MACE-MPA-0+D3(BJ) (machine-learned potential) predicts that gallium niobate (GaNbO₄) [I4̄m2, #119] has a volume of 13 Å³ per atom. In the lab, GaNbO4 (C2) shows a volume of 12.59 Å³/atom (diffraction). DFT (PBEsol) predicts that Cu₂ZrTe₃ [C2/m, #12] (under 8 GPa pressure) has a volume of 21 Å³ per atom. HSE06 hybrid DFT predicts that Cs₂BeO₂ [I4/mmm, #139] has a volume of 25 Å³ per atom. rev-vdW-DF2 predicts that Pt₃S₄Se₂ [C2/m, #12] has a volume of 20 Å³ per atom. HSE06 hybrid DFT gives Ge3SeTe2 [P3m1] a volume of 26 Å³ per atom. DFT (PBEsol) predicts that B₇NP₆ [R3, #146] has a volume of 11 Å³ per atom. DFT (PBEsol) predicts that AsNO [Cc] has a volume of 15 Å³ per atom. LAK predicts that MnFe₂In [Fm3̄m, #225] (remark: not the ground state) has a volume of 16 Å³ per atom. SevenNet-l3i5 (machine-learned potential) predicts that Y₂LuInO [P4/mmm, #123] has a volume of 22 Å³ per atom. r2SCAN+rVV10 predicts that HfPd2O6 [P-31m] has a volume of 11 Å³ per atom. HSE06 hybrid DFT gives SrMg₂SnSi [I4mm, #107] a volume of 25 Å³ per atom. PBEsol+D3 gives Mg3Hg4S5Se2 [R3m] a volume of 24 Å³ per atom.